First-principles data

formula & symmetry & system & functional & result & observed \\
\hline
Si: the Si(001) surface with 1 Br, 1 P and 1 Si added, structure 245e0c & - & - & our DFT code (PBEsol) & energy from the start -0.35 eV & - \\
rhombohedral LiAc$_{2}$Ir$_{3}$ & R$\bar{3}$m & - & DFT-PBE & net magnetic moment 0.00 μB per atom & - \\
triclinic CaCeBi$_{2}$O$_{6}$ & P$\bar{1}$ & - & DFT-r2SCAN & density 6.79 g/cm³; cohesive energy 5.11 eV/atom & - \\
In2O2(CO3) & Cm & - & QSGW & theoretical band gap 4.63 eV & - \\
SiO2: α-quartz with 1 B, 2 O and 1 H added, structure b17130 & - & - & DFT-r2SCAN & energy from the start -0.24 eV & - \\
tetragonal Au$_{2}$Hg$_{2}$Pb & I4/mmm & - & DFT-r2SCAN & theoretical band gap 0.00 eV & - \\
impurity atom of arsenic in the GaN lattice & - & - & HSE06 with charge correction, and PBE+U band edges corrected to HSE06 & level above the valence edge 0.5875 eV & - \\
germanium-doped GaSb with a dopant concentration of 10^19.45 cm⁻³, annealed at 450 °C after growth at 700 °C, an anion share of 0.66 and a hydrogen partial pressure of 10^−1 bar & - & - & VASP (PBEsol) & log10 of the holes per cm³ 19.60; log10 of the compensating charge per cm³ 15.59; log10 of the solubility per cm³ 20.67; supersaturation -0.533 eV & - \\
tetragonal LaCo$_{4}$B$_{4}$ & P4$_{2}$/n & - & DFT-r2SCAN & volume 10.5 Å³ per atom & - \\
orthorhombic ZnBeSe$_{2}$ & Pna2$_{1}$ & Li dopant on a Be site (Li$_\text{Be}$) & a hydrogen-like model (on r²SCAN+rVV10's band mass) & dopant's acceptor level above the valence-band top 0.10 eV; defect's deepest level, from the nearer band edge 0.10 eV & - \\
hexagonal GdHoAl$_{6}$ & P$\bar{6}$m2 & - & DFT-r2SCAN & density 5.15 g/cm³; energy above competing phases 3 meV/atom; states at Fermi level 0.32 per eV per atom & - \\
Mo5SiSb2 & I4/mcm & - & DFT-r2SCAN & volume 16.3 Å³ per atom & - \\
orthorhombic TiNbSi$_{3}$Sb & Cmcm & - & DFT-r2SCAN & formation energy -0.47 eV per atom & - \\
triclinic BiRhF$_{8}$ & P$\bar{1}$ & - & r²SCAN+rVV10 & density 5.61 g/cm³; energy above competing phases 100 meV/atom; cohesive energy 3.45 eV/atom & - \\
ZnTe with 10^19.33 phosphorus dopant atoms per cubic centimetre, synthesized at 800 °C with the anion share set to 0.25 & - & - & VASP (PBEsol with hybrid band edges) & log10 of the holes per cm³ 19.31; acceptor level 0.0447 eV; log10 of the compensating charge per cm³ 17.94; supersaturation 0.187 eV & - \\
RbGeI3 & Cc & - & r²SCAN+rVV10 & volume 41.0 Å³ per atom & RbGeI3 (Pm-3m): volume 43.07 Å³/atom (diffraction) \\
CsCl-type LaTl & Pm-3m & - & DFT-PBE & volume 31.9 Å³ per atom & volume 30.49 Å³/atom (diffraction) \\
Ba3Ir4Sn4 & I-43m & (110) surface & r²SCAN+rVV10 & surface energy 1.13 J/m² & - \\
rhombohedral TlGa(BO$_{3}$)$_{2}$ & R$\bar{3}$ & - & r²SCAN+rVV10 & density 6.60 g/cm³; cohesive energy 5.60 eV/atom & - \\
LiMgHf2Si2 & P-4m2 & (111) surface & DFT-PBE & work function 4.18 eV & - \\
hexagonal Lu$_{2}$Co$_{2}$I & P$\bar{6}$m2 & face: (0 0 1) & DFT-r2SCAN & share of the equilibrium shape on its main form of face 62 %; elongation of the equilibrium shape 1; share of the equilibrium shape on {0001} 62 % & - \\
HfO2: polar orthorhombic HfO2 with 1 Sr and 2 H added, and 1 Hf and 1 O removed, in charge state +1, structure 4bd2af & - & - & our DFT code (PBEsol) & energy from the start -0.35 eV & - \\
trigonal ZnGa$_{2}$HfN$_{4}$ & P3m1 & - & DFT-HSE06 & theoretical least direct gap 3.25 eV; density 7.76 g/cm³; energy above competing phases 12 meV/atom & - \\
H$_{3}$CO-Si(NH)-CH$_{2}$-Si-H dimer configuration & - & - & DFT-PBE & strain and crowding energy 1.29 eV per dimer; ionisation energy 3.41 eV & - \\
tetragonal ThCoGe$_{3}$ & I4mm & H interstitial (H$_\text{i}$) & DFT-r2SCAN & binding energy of one added H atom -0.65 eV; volume that one added H atom takes up 4.1 Å³; change of the cell's net moment with one H atom added 0.00 μB & - \\
tetragonal LaIrGe & I4$_{1}$md & - & DFT-HSE06 & theoretical band gap 0.00 eV & band gap 0 eV (tI12 (LaPtSi), a metal, no gap) \\
LiSiBO4 & C2221 & - & DFT-r2SCAN & electronic permittivity by r2SCAN 2.60 & - \\
Li2PtCl6 & R-3 & (0001) surface plane & HSE06, with the vacuum from r²SCAN+rVV10 & ionisation energy by HSE06 8.54 eV; electron affinity by HSE06 at the most stable face 4.97 eV & - \\
orthorhombic HfMoB$_{4}$ & Immm & - & DFT-r2SCAN & net magnetic moment 0.00 μB per atom & - \\
cubic NaMgPtSn & F$\bar{4}$3m & - & DFT-r2SCAN & density 8.20 g/cm³; cohesive energy 3.42 eV/atom; states at Fermi level 0.313 per eV per atom & - \\
orthorhombic AcRhSb & Pnma & - & DFT-r2SCAN & net magnetic moment 0.00 μB per atom & - \\
BeInF5 & P-1 & - & r²SCAN+rVV10 & hole mass in the heaviest direction 10.36 mₑ; holes' distance to the next band at their edge 0.06 eV; electrons' least distance to the next band, among the states near their edge 2.49 eV; holes' least distance to the next band, among the states near their edge 0.01 eV; distance from the electrons' edge to the other spin's 0.00 eV; distance from the holes' edge to the other spin's 0.00 eV & - \\